DFT results

r2SCAN run on Sc₆InAs₂Te₃ in C2/m finished: volume per atom = 23.8 A^3/atom
r2SCAN run on SrAu₄In₂Al in R3̄m finished: volume per atom = 22.0 A^3/atom
r2SCAN+rVV10 run on KAlS₄ in P1̄ finished: volume per atom = 25.1 A^3/atom
r2SCAN run on Ba₂LaNbO₆ in Fm3̄m finished: volume per atom = 16.4 A^3/atom [measured: Ba2LaNbO6 (C2/m): volume = 16.10 Å³/atom (diffraction)]
r2SCAN run on CoIr₃ in C2/m finished: volume per atom = 13.5 A^3/atom
r2SCAN run on La₃Y₄S₈ in C2/m finished: volume per atom = 24.6 A^3/atom
r2SCAN+rVV10 run on Ba6Bi2AsP in P21/c finished: volume per atom = 43.9 A^3/atom
r2SCAN run on Ag₃P₁₁ in Cm finished: volume per atom = 20.5 A^3/atom [measured: volume = 20.31 Å³/atom (diffraction)]
r2SCAN run on UFe₂B₆ in Immm finished: volume per atom = 8.8 A^3/atom
r2SCAN run on CdGeIrO₆ in P3̄1c finished: volume per atom = 11.8 A^3/atom
r2SCAN+rVV10 run on NaBeInCl₄ in P2₁/m finished: volume per atom = 23.8 A^3/atom
r2SCAN run on ZnCo4Se8 in F-43m finished: volume per atom = 19.2 A^3/atom